Simulation summary

r²SCAN run on hexagonal FeGe (remark: without LO-TO splitting) finished: top zone-centre optical mode = 300 1/cm [measured: FeGe (cubic B20, P213): highest zone-centre phonon = 290 cm⁻¹ (single crystal, far-infrared reflectivity)]
DFT-LDA run on CsGeSbI₆ in P312, at 3 GPa finished: calculated electronic band gap = 1.68 eV
optB88-vdW run on Mo₇Ir in Pm3̄ finished: calculated electronic band gap = 0.00 eV
HSE run on Cr₃Co₄Ge₂ in P3̄m1 (remark: doubtful: the cell isn't fully relaxed) finished: total magnetic moment per atom = 1.10 μ_B/atom
r²SCAN+rVV10 run on Cu₂Si in P6̄2m finished: DOS within ~0.2 eV of E_F = 0.221 states/eV per atom
rVV10 run on TaO2 in P-3m1 finished: lowest zone-centre optic mode frequency (negative when imaginary) = 299.3 1/cm
DFT-LDA run on Ta₃W₂ in R3̄m finished: DOS within ~0.2 eV of E_F = 0.804 states/eV per atom
DFT-LDA run on Rb₂TeO₄ in I4/mmm finished: volume = 15.5 Å^3/atom
GGA-PBEsol run on SnGe₃Si₈ in P3m1 finished: bulk elastic modulus = 80 GPa
GGA-PBEsol run on B1 CsI finished: volume = 55.9 Å^3/atom [measured: CsI (Pm-3m): volume = 47.62 Å³/atom (diffraction)]
vdW-DF run on LaMn₂GeSi in I4mm finished: total magnetic moment per atom = 0.82 μ_B/atom
r²SCAN run on NiAgGaAl in F-43m finished: volume = 14.0 Å^3/atom
vdW-DF-cx run on Ba₂SrCaAu in P4/mmm finished: formation energy from the elements = -0.19 eV/atom
r²SCAN run on Bi₄O₇ in P1̄, -1.5% biaxial strain in the (100) plane finished: lowest zone-centre optic mode frequency (negative when imaginary) = 53.25 1/cm, ε_∞ (isotropic average) = 6.177, direction-averaged n(0) = 2.485
GGA-PBEsol run on ScIn₂AlN₄ in R3m finished: lowest zone-centre optic mode frequency (negative when imaginary) = 104.0 1/cm, ε_∞ (isotropic average) = 8.663, direction-averaged n(0) = 2.943
HSE run on Cd4SnTe5 in I4/mmm finished: formation energy from the elements = -0.37 eV/atom
GGA-PBEsol run on NaCd₂InBr₆ in R3 finished: volume = 29.9 Å^3/atom
DFT-LDA run on Ti₄CP₂N in P3̄m1 (remark: doubtful: it includes the strain energy of another functional's geometry) finished: formation energy from the elements = -1.42 eV/atom
r²SCAN run on Na₂InAlSe₃S in P1 finished: formation energy from the elements = -1.15 eV/atom
GLLB-SC run on SrCa₂NAs in P4/mmm finished: effective mass of electrons = 0.24 m_0
DFT-LDA run on BaPdInGa in R3m finished: DOS within ~0.2 eV of E_F = 0.740 states/eV per atom, mean carrier speed at the Fermi energy = 4.154 10⁵ m/s
r²SCAN run on MgZn7O8 in P3m1, -3% biaxial strain in the (0001) plane finished: relative change in the (0001) interplanar spacing = 2.940 %
HSE06+D3(BJ) run on HfPtSe₃Te in P3m1, -0.75% biaxial strain in the (0001) plane finished: calculated electronic band gap = 0.00 eV
r²SCAN run on BaS in P63/mmc (remark: without LO-TO splitting) finished: top zone-centre optical mode = 254 1/cm [measured: BaS (Fm-3m): highest zone-centre phonon = 150 cm⁻¹ (infrared reflection TO mode)]